Computed values

Calculations on Pt3Cd2 [P-3m1] with LDA yield a volume of 16.0 Å³ per atom.
Calculations on MgSn₅ [Cmmm] with HSE06 (remark: doubtful: it relaxed to a cell whose proportions differ from the given one's by over 8%) yield a calculated band gap of 0.00 eV.
Calculations on Sn₂ZrS₄Te₂ [P3m1] with r2SCAN+rVV10 yield a formation energy of -0.77 eV per atom.
With MACE-MPA-0 (machine-learned potential), we obtain for Sc2TiC2 [C2/c] a volume of 14.3 Å³ per atom.
Calculations on MgHfPd₂ [Fm3̄m] with HSE06 yield a calculated band gap of 0.00 eV.
With PBEsol, we obtain for Ag5InF8 [C2/m] a formation energy of -1.30 eV per atom.
Calculations on In4BiSb3 [P-43m] with LDA yield a lowest optical phonon at the zone centre (negative if imaginary) of 30.95 cm⁻¹.
With SG4, we obtain for ordered Sn₂.₅Ge₀.₅C₂ [Cm] a density of states within about 0.2 eV of the Fermi level of 0.079 states/eV per atom.
Calculations on ordered CaPd₂Si₀.₅Ge₀.₅P [Amm2] with r²SCAN yield a density of states within about 0.2 eV of the Fermi level of 0.392 states/eV per atom, a shear modulus (Hill average) of 43.39 GPa, a Young's modulus (Hill average) of 115.5 GPa, a Poisson's ratio (Hill average) of 0.331, a longitudinal speed of sound in a polycrystal of 5.176 km/s and a transverse speed of sound in a polycrystal of 2.600 km/s.
With MN12-SX, we obtain for VSbO₅ [P4/nmm] a calculated band gap of 3.67 eV.
Calculations on TiZr₃Mo₂C₃ [P3m1] with optPBE-vdW yield a formation energy of -0.47 eV per atom.
With SG4, we obtain for Ba6ZrTe3Se5 [Fmm2] a formation energy of -1.71 eV per atom.
With r²SCAN, we obtain for BaNbAuAs2 [I-4m2] a volume of 24.2 Å³ per atom.
Calculations on CdIn2SiP4 [I-42m] with r²SCAN yield a formation energy of -0.33 eV per atom.
With rev-vdW-DF2, we obtain for Zr₆In₂N [Fm3̄m] a density of states within about 0.2 eV of the Fermi level of 1.177 states/eV per atom.
With PET-OMat-S (machine-learned potential), we obtain for Ba2ScTaO6 [Fm-3m] (on the lattice of Ba2FeTaO6) a lowest optical phonon at the zone centre (negative if imaginary) of 101.9 cm⁻¹.
With r²SCAN, we obtain for Y₂Rh₂Cu [Immm] a lowest optical phonon at the zone centre (negative if imaginary) of 100.7 cm⁻¹.
With HSE06, we obtain for HfAl₇ [Fm3̄m] (in the HfGa₇ lattice) a density of states within about 0.2 eV of the Fermi level of 0.478 states/eV per atom.
Calculations on RuPt₂NiAl₄ [Cmmm] with PET-OMat-S (machine-learned potential) yield a shear modulus (Hill average) of 64.87 GPa, a Young's modulus (Hill average) of 173.9 GPa, a Poisson's ratio (Hill average) of 0.340, a longitudinal speed of sound in a polycrystal of 5.185 km/s, a transverse speed of sound in a polycrystal of 2.550 km/s and an elastic Debye temperature of 356.4 K.
With SevenNet-0 (machine-learned potential), we obtain for LaCu₄In [F4̄3m] a shear modulus (Hill average) of 18.39 GPa, a Young's modulus (Hill average) of 51.90 GPa, an elastic constant C11 of 118.4 GPa, an elastic constant C12 of 87.14 GPa, an elastic constant C44 of 20.50 GPa and a Poisson's ratio (Hill average) of 0.411.
Calculations on ordered Sb₁.₅P₁.₅AsAl [Imm2] with LDA yield a volume of 25.2 Å³ per atom.
With PBEsol+SOC, we obtain for EuOH [R-3m] (-4.5% biaxial strain in the (0001) plane) a magnetic moment of 1.99 μB per atom.
With WC, we obtain for In4PTe3 [Pm-3m] a density of states within about 0.4 eV of the Fermi level of 0.338 states/eV per atom.
With r2SCAN+D3(BJ), we obtain for wurtzite boron phosphide a calculated band gap of 1.15 eV. As measured, BP (F-43m) has a band gap of 2.0 eV (300 K).
With PET-MAD-S 1.6 (machine-learned potential), we obtain for Cs₂CaMgP₂ [P4̄m2] a volume of 31.9 Å³ per atom.
Calculations on Rh5Mg [Cmmm] with SCAN+rVV10 (remark: doubtful: it includes the strain energy of another functional's geometry) yield a formation energy of -0.14 eV per atom.
Calculations on MgPo (magnesium polonide) [F4̄3m] with SOGGA11 yield a volume of 39.4 Å³ per atom.
With SevenNet-l3i5 (machine-learned potential), we obtain for NbV₃Au₂ [P1̄] (remark: doubtful: the cell and its end members may not have kept one structure) an energy of mixing from V2Au and Nb2Au in the C2/m structure of -12.96 meV/atom.
With LDA, we obtain for CoAlSi [F4̄3m] a lowest optical phonon at the zone centre (negative if imaginary) of 301.2 cm⁻¹.
Calculations on ordered Ti₀.₅Zr₀.₅S₀.₅Se₁.₅ [P3m1] (in the TiMoSSe₃ lattice) with SCAN yield a density of states within about 0.2 eV of the Fermi level of 0.169 states/eV per atom.
With r²SCAN, we obtain for CsZn₄P₃ [P4/mmm] (under uniaxial strain of +2.4% in the [001] direction, other dimensions fixed) a calculated band gap of 0.46 eV.
Calculations on SrSi (strontium monosilicide) [R3̄m] (in the SrAl lattice) with r²SCAN yield a mean distance to the nearest neighbour of 2.969 Å and a mean distance from the Si site to its 3 nearest neighbours of 2.601 Å.